formula, symmetry, system, theory, remark, result, experiment
RuCoNiAl₃, "P4mm, no. 99", biaxially strained by +1% in the (001) plane, PBEsol, -, "density of states within about 0.2 eV of the Fermi level 0.407 states/eV per atom; Drude plasma energy (mean over directions) 4.054 eV; Drude plasma energy (in the basal plane) 4.336 eV; resistivity times mean free path, ρλ (mean over directions) 15.69 10⁻¹⁶ Ω m²; resistivity times mean free path, ρλ (in the basal plane) 13.08 10⁻¹⁶ Ω m²; resistivity times mean free path, ρλ (along c) 26.05 10⁻¹⁶ Ω m²", -
Ag₁₀InSn, "C2/m, no. 12", biaxially strained by +1.5% in the (001) plane, r²SCAN, -, lattice constant a 8.622 Å; lattice constant b 8.606 Å; lattice constant c 6.270 Å; density 9.973 g/cm³; mean distance to the nearest neighbour 2.889 Å; shortest distance from Sn to its first shell of neighbours 2.926 Å, -
Sc2HfN, Immm, -, HSE06, -, volume 18.2 Å³ per atom, -
TiS, P63/mmc, -, PBEsol, -, resistivity from phonons at 300 K (along c) 32.21 μΩ cm; electron-phonon coupling constant λ 0.423; electrons' mean free path at 300 K 5.229 nm, -
strontium indium oxide, "P2₁, no. 4", -, HSE06, -, energy of formation -1.87 eV per atom, -
In₃Bi₂, "P-3m1, no. 164", -, PBEsol, -, energy of formation 0.05 eV per atom, -
PbGe₃, "Cmcm, no. 63", -, PET-MAD-S 1.6 (machine-learned potential), without LO-TO splitting, top optical phonon 255 cm⁻¹, -
SrIrRh, "Imma, no. 74", -, HSE06, -, computed band gap 0.00 eV, -
InAl₃P₃As, "R3m, no. 160", -, PBEsol+D3(BJ), -, computed smallest direct gap 1.706 eV, -
Rb₂Zn₂OSeS, "Cm, no. 8", -, PBEsol, -, volume 22.5 Å³ per atom, -
Sn₃Si₆C, "Imm2, no. 44", "+3% (001) biaxial strain, out-of-plane dimension fixed", PBEsol, -, lowest optical phonon at the zone centre (negative if imaginary) -101.9 cm⁻¹, -
CsAlS₂, "C2/c, no. 15", +2.4% [010] uniaxial strain, r²SCAN, -, computed band gap 4.03 eV, -
Au₃SF₂, "Immm, no. 71", -, HSE06+D3(BJ), -, computed band gap 0.00 eV, -
Mn₂Bi, "P4/nmm, no. 129", -, PBEsol, not the ground state; without LO-TO splitting, top optical phonon 229 cm⁻¹, -
YCu2Ga3, P6/mmm, -, PBEsol, -, lowest optical phonon at the zone centre (negative if imaginary) 45.16 cm⁻¹; resistivity from phonons at 300 K (in the basal plane) 18.45 μΩ cm; resistivity from phonons at 300 K (along c) 16.62 μΩ cm; electron-phonon coupling constant λ 0.385; electrons' mean free path at 300 K 9.297 nm, -
zirconium(IV) oxide, "Pnma, no. 62", -, rigid-ion Morse (force field), doubtful: it relaxed to a cell whose proportions differ from the given one's by over 8%, volume 11.0 Å³ per atom, ZrO2 (P21/c): volume = 11.88 Å³/atom (diffraction)